Calculated properties

crystal, space group, system, functional, remark, result, experiment
2-MnP4, "P-1, No. 2", "biaxial ε∥ = -1%, (010) plane", LDA, -, V/N 13.7 Å³/atom, unstrained MnP4 (P-1): volume = 14.61 Å³/atom (diffraction)
Sc-Ta-Ga compound ScTaGa, "P4/nmm, No. 129", -, LDA, -, E_f -0.41 eV/atom, -
Ga2AlP2As, "I-4m2, No. 119", -, r2SCAN-L, -, V/N 21.1 Å³/atom, -
Pt-Au compound PtAu2, "I4/mmm, No. 139", -, rMS-RPBEl, -, density of states within about 0.2 eV of the Fermi energy 0.420 states/eV per atom; Fermi velocity averaged over the Fermi surface 8.225 10⁵ m/s, -
Au-Ag compound AuAg4, "Immm, No. 71", -, r2SCAN+SOC, -, density of states within about 0.2 eV of the Fermi energy 0.237 states/eV per atom, -
BeCd4SSe4, "R3m, No. 160", -, DD-r2SCANH, -, calculated band gap Eg 2.20 eV, -
BaPtSe6 (barium platinum selenide), "P-1, No. 2", -, PBEsol, -, calculated band gap Eg 0.43 eV, -
Ni-Pt-Al compound NiPtAl2, "P4/mmm, No. 123", -, r2SCAN, without LO-TO splitting, highest optical phonon frequency at Γ 343 1/cm, -